ordered Na0.5Li1.5CO3 (C2/m), at p = 8 GPa by GGA-PBE => volume per atom 8.8 Å³/atom
Li4V5Cr3O16 (Cm) by PBE+U => volume per atom 10.3 Å³/atom
Ta2ZrC3 (C2/c) by vdW-DF-cx => volume per atom 11.6 Å³/atom
BaScBO3F2 (P-62c) by GGA-PBEsol => volume per atom 12.7 Å³/atom
W2Ti2S3Se5 (P3m1) by GFN1-xTB (tight binding) => volume per atom 17.9 Å³/atom
Sn2Mn (I4/mcm), uniaxial [100] strain of -1% by GGA-PBE => volume per atom 19.6 Å³/atom; vs observed: unstrained Sn2Mn (I4/mcm): volume = 19.94 Å³/atom (157 K, diffraction)
NiAgAsCl (R3m) by GGA-PBEsol => volume per atom 17.7 Å³/atom
rock-salt ScN (Fm-3m), uniaxial [110] strain of +2.4% by GGA-PBE => volume per atom 11.7 Å³/atom; vs observed: unstrained ScN (Fm-3m): volume = 11.46 Å³/atom (diffraction)
Si4Ge3C (P-43m), uniaxial [111] strain of +3% by SevenNet-0 (machine-learned potential) => volume per atom 18.6 Å³/atom
La2PbTiO6 (P4/mmm) by r²SCAN => volume per atom 14.4 Å³/atom
BiTeCl (P63mc), +1.6% (0001) biaxial strain by PET-OMAD-S+D3(BJ) (machine-learned potential) => volume per atom 30.5 Å³/atom
AlTi2C MAX phase (P63/mmc), at p = 3 GPa by DFT-LDA => volume per atom 13.1 Å³/atom
Nb7Fe6 (R-3m) by PET-OMat-S (machine-learned potential) => volume per atom 14.8 Å³/atom
MnVBe (Ama2), +1.5% (001) biaxial strain by GGA-PBEsol => volume per atom 10.6 Å³/atom
HfZrNb2W2 (Pmma) by PET-OMAD-S (machine-learned potential) => volume per atom 18.7 Å³/atom
ordered Mg0.5Zn0.5Al2O4 (Cm) by rigid-ion Morse (force field) => volume per atom 9.6 Å³/atom
alpha-quartz SiO2 (P3221), -1.2% biaxial strain in the (0001) plane by non-SCC DFTB (tight binding) => volume per atom 12.0 Å³/atom; vs observed: unstrained SiO2 (P3221): volume = 12.56 Å³/atom (diffraction)
β-Ge3N4, +3% (0001) biaxial strain by GGA-PBEsol => volume per atom 13.0 Å³/atom
In2Ga2N3As (R3m) by r²SCAN => volume per atom 16.4 Å³/atom
Ge5Sn (Imm2) by DFT-LDA => volume per atom 24.5 Å³/atom
PdTeSe (C2/m), uniaxial [010] strain of -0.75% by PET-OMat-S (machine-learned potential) => volume per atom 22.8 Å³/atom
SiGe (Pmma) by DFT-LDA => volume per atom 21.2 Å³/atom
ordered Sc0.75Al0.25N (Pm), uniaxial [100] strain of +3% by CHGNet 0.3.0 (machine-learned potential) => volume per atom 12.8 Å³/atom
B4C2Sn (R3m) by vdW-DF-cx => volume per atom 9.5 Å³/atom